Computed values

At the DFT-PBEsol level, orthorhombic Lu3GaInN5 (Imm2) (remark: doubtful) shows an average ε∞ of 11.03 and a directionally averaged long-wavelength refractive index of 3.321.
At the AK13 level, Ruddlesden–Popper Sr3Ti2O7 (I4/mmm) (biaxial ε∥ = +0.8%, (001) plane) shows an average ε∞ of 4.859, a directionally averaged long-wavelength refractive index of 2.204 and an optical birefringence (extraordinary minus ordinary) of -0.042. In the lab, unstrained Sr3Ti2O7 (I4/mmm) shows an electronic permittivity of 4.7 (powder, infrared reflectivity fit).
According to DFT-PBEsol, orthorhombic SrCaMgAsSb (Cmc21) (remark: doubtful) has an average ε∞ of 9.844 and a directionally averaged long-wavelength refractive index of 3.138.
According to DFT-PBEsol, tetragonal Li2ZnGeSe4 (I-42m) (remark: doubtful) has an average ε∞ of 6.462 and a directionally averaged long-wavelength refractive index of 2.542.
At the r²SCAN+D3(BJ) level, orthorhombic Li3Cl2At (Imm2) (biaxial ε∥ = +1.2%, (001) plane) shows an average ε∞ of 2.907 and a directionally averaged long-wavelength refractive index of 1.705.
At the r²SCAN+D3(BJ)-ATM level, trigonal InGa2Al3P6 (P3m1) shows an average ε∞ of 8.293 and a directionally averaged long-wavelength refractive index of 2.880.
At the DFT (r2SCAN) level, hexagonal LaSF (P-6m2) shows an average ε∞ of 5.237, a directionally averaged long-wavelength refractive index of 2.288 and an optical birefringence (extraordinary minus ordinary) of 0.062. Measurements on LaSF (P4/nmm) find a refractive index of 2.06 (at 589 nm, middle principal value).
At the AK13 level, hexagonal Ba3MgO4 (P63/mmc) shows an average ε∞ of 3.944, a directionally averaged long-wavelength refractive index of 1.986 and an optical birefringence (extraordinary minus ordinary) of 0.031.
At the DFT-PBEsol level, LuScV2O8 (I-4) shows an average ε∞ of 5.750, a directionally averaged long-wavelength refractive index of 2.398 and an optical birefringence (extraordinary minus ordinary) of -0.149.
At the DFT-PBEsol level, monoclinic La2C2SO (Cm) shows an average ε∞ of 5.496 and a directionally averaged long-wavelength refractive index of 2.344.
According to DFT-PBEsol, tetragonal HfCl4 (I41/amd) has an average ε∞ of 4.792, a directionally averaged long-wavelength refractive index of 2.189 and an optical birefringence (extraordinary minus ordinary) of -0.156.
At the HLE16 level, rhombohedral YC3O6H3 (R3m) shows an average ε∞ of 2.751, a directionally averaged long-wavelength refractive index of 1.659 and an optical birefringence (extraordinary minus ordinary) of -0.029.